Formula & Space group & Case & observed & Method & Remark & Result \\
\hline
MgSO4 & I-4, #82 & +1% uniaxial strain along [001] & - & B1WC & - & theoretical direct band gap 7.424 eV; total energy per atom referenced to zero strain 0.013 meV atom⁻¹; axial stress under uniaxial loading (tensile positive) 0.184 GPa \\
Rh2Hf2AsP & P-4m2, #115 & - & - & HSE06 hybrid DFT & - & theoretical direct band gap 1.285 eV \\
Cd2RbCsAs2 & P-3m1, #164 & on the lattice of CsKCd2As2 & - & HSE06 hybrid DFT & - & theoretical direct band gap 0.547 eV \\
GaAl3N4 & P-4m2 & +1% biaxial strain in the (100) plane & Al0.75Ga0.25N (alloy, wurtzite, P63mc): band gap = 5.25 eV (film, 300 K, deep-UV photoluminescence) & ωB97X & - & theoretical direct band gap 9.682 eV \\
AlBP2 & Pmn21, #31 & +2.25% uniaxial strain along [100], other dimensions held & - & LC-ωPBE & - & theoretical direct band gap 5.976 eV \\
chalcopyrite CuGaSe2 & I-42d & at 1 GPa & CuGaSe2 (chalcopyrite, I-42d) at ambient pressure: band gap = 1.67 eV (direct) & HSE06 hybrid DFT & - & theoretical direct band gap 1.410 eV \\
Na3As & P63/mmc, #194 & - & - & GW (G0W0 from PBE) & - & theoretical direct band gap 0.682 eV \\
W2SO5 & P4mm, #99 & +1% biaxial strain in the (110) plane & - & DFT (PBEsol) & doubtful: it relaxed to a cell whose proportions differ from the given one's by over 8% & theoretical direct band gap 0.579 eV \\
NaTaF6 & P42/mcm & - & - & GW (G0W0 from HSE06) & - & theoretical direct band gap 11.23 eV \\
AlB4N5 & R3m, #160 & -0.5% biaxial strain in the (0001) plane & - & r2SCAN meta-GGA & - & theoretical direct band gap 4.594 eV \\
ZnMgLi2N2 & R3m, #160 & - & - & HSE06 hybrid DFT & - & theoretical direct band gap 2.635 eV \\
SnGe7Si4 & P1, #1 & -1.6% biaxial strain in the (001) plane & - & HISS+SOC & - & theoretical direct band gap 1.486 eV; total energy per atom referenced to zero strain 7.604 meV atom⁻¹; average of the two in-plane principal stresses (tension taken as positive) -3.503 GPa \\
TiSi2C3 & I-4m2, #119 & - & - & DFT (PBEsol) & - & theoretical direct band gap 0.753 eV \\
SrAgI2Br & C2 & on the lattice of BaAgI2Br & - & DFT (PBEsol) & - & theoretical direct band gap 2.332 eV \\
SnGeSSe3 & P3m1, #156 & - & - & sX-LDA & - & theoretical direct band gap 0.851 eV \\
AlScN2 & P4/mmm, #123 & -1.2% biaxial strain in the (001) plane & - & r2SCAN meta-GGA & - & theoretical direct band gap 1.086 eV \\
ZnBaAsI & R-3m, #166 & - & - & HSE06+D3 & - & theoretical direct band gap 1.043 eV \\
Pb5SSe2Te2 & I4mm, #107 & - & - & CAM-B3LYP+SOC & - & theoretical direct band gap 2.605 eV \\
MoW3S4O4 & Pm, #6 & -3% uniaxial strain along [100], other dimensions held & - & HISS & - & theoretical direct band gap 2.134 eV \\
SrCs2F4 & I4/mmm, #139 & - & - & DSH & - & theoretical direct band gap 11.39 eV \\
Ga3Os & P42/mnm, #136 & - & - & DFT (PBEsol) & - & theoretical direct band gap 0.854 eV \\
Mo2W2S7Se & P3m1, #156 & - & - & HSE06+D3(BJ) & - & theoretical direct band gap 1.841 eV; hole conductivity effective mass (directional harmonic mean) 0.743 m₀; Voigt–Reuss–Hill shear modulus 58.49 GPa; polycrystalline Young's modulus (Hill) 139.7 GPa; c11 273.8 GPa; c12 60.30 GPa \\
Zr2HfS2Se2Te2 & Cm, #8 & +2.4% biaxial strain in the (001) plane & - & HISS & doubtful & theoretical direct band gap 0.422 eV \\
HgCdZn2S3Se & Pm, #6 & +1.2% biaxial strain in the (001) plane & - & HSE06 hybrid DFT & - & theoretical direct band gap 1.518 eV; total energy per atom referenced to zero strain 2.106 meV atom⁻¹; average of the two in-plane principal stresses (tension taken as positive) 1.191 GPa \\
CsRbAu2O4 & Amm2 & at 2 GPa & - & HSE06 hybrid DFT & - & theoretical direct band gap 3.805 eV \\
TaGaO4 & F-43m, #216 & - & - & HSE06 hybrid DFT & - & theoretical direct band gap 6.397 eV \\
AlGa2In2N5 & Imm2, #44 & - & - & DFT-LDA & - & theoretical direct band gap 0.702 eV \\
AlLaPAs & Cc, #9 & on the lattice of InAlPAs & - & r2SCAN50 & - & theoretical direct band gap 3.197 eV \\
AgSbSe2 & Pnma, #62 & - & - & DD-r2SCANH & - & theoretical direct band gap 1.450 eV \\
NbScO4 & P21/c, #14 & - & NbScO4 (monoclinic wolframite-type, P2/c): band gap = 4.8 eV (powder, UV-vis diffuse reflectance) & RS-DDH & - & theoretical direct band gap 3.766 eV \\
NaScBi2O6 & R3 & - & - & BLYP & - & theoretical direct band gap 0.611 eV \\
ScTlTe2 & R3m, #160 & - & - & HISS & - & theoretical direct band gap 1.767 eV; hole conductivity effective mass (directional harmonic mean) 0.207 m₀ \\